Calculated properties

GGA-PBEsol gives NbInO$_{2}$Te$_{2}$ (space group P2$_{1}$) (-1% strain applied along the [001] axis) a volume of 20.4 Å³ per atom.

GGA-PBE gives ScAlN2 (space group P4/mmm) (at 6 GPa) a change in volume of -2.632 %.

DFT-LDA gives CdMnSe2 (space group Cm) (+1.6% biaxial strain in the (010) plane) a net moment of 0.00 μB per atom.

GGA-PBEsol gives WS$_{2}$ (space group P4$_{2}$/mnm) a volume of 18.0 Å³ per atom. In the lab, WS2 (R3m) shows a volume of 17.74 Å³/atom (diffraction).

LDA+U gives H2CoO2 (space group P-3m1) (-1.5% biaxial strain in the (0001) plane, other dimensions held) a spin polarisation near the Fermi level of -100 % and a largest spin moment on one atom of 2.652 μB.

GGA-PBE predicts that PbGe$_{2}$Te$_{3}$ (space group P$\bar{3}$m1) (biaxial ε$_{∥}$ = -0.5%, (0001) plane) has a lattice constant a of 4.331 Å, a lattice constant c of 10.88 Å, a density of 6.909 g/cm³, a mean distance to the nearest neighbour of 3.050 Å, a shortest distance from Ge to its first shell of neighbours of 3.007 Å and a longest distance from Ge to its first shell of neighbours of 3.018 Å.

SevenNet-l3i5 (machine-learned potential) predicts that AlBiYScO$_{6}$ (space group R3) has an elastic constant C44 of 57.68 GPa, a Poisson's ratio (Hill average) of 0.319, a longitudinal speed of sound in a polycrystal of 6.042 km/s, a transverse speed of sound in a polycrystal of 3.114 km/s and an elastic Debye temperature of 444.0 K.

MACE-MPA-0 (machine-learned potential) predicts that Cu$_{4}$Pt (space group Immm) has a lowest optical phonon at the zone centre (negative if imaginary) of 81.13 cm⁻¹.

PBE+D3(BJ) gives AuAgBr$_{2}$ (space group P3m1) (in the unit cell of AgAuI$_{2}$) a calculated smallest direct gap of 0.911 eV.

MACE-MPA-0 (machine-learned potential) gives HfAl$_{2}$PbO$_{6}$ (space group Imm2) (remark: without LO-TO splitting) a top optical phonon of 733 cm⁻¹.

GGA-PBE predicts that NiCoLa$_{2}$Se$_{6}$ (space group R$\bar{3}$) has a density of states within about 0.2 eV of the Fermi level of 0.581 states/eV per atom, a spin polarisation near the Fermi level of -14.27 % and a largest spin moment on one atom of 0.414 μB.

rigid-ion Morse (force field) predicts that ZnSnO3 (space group C2/m) (+4.5% uniaxial strain along [001]) has an energy relative to the unstrained cell of 9.319 meV/atom and a uniaxial stress, positive in tension of 5.643 GPa.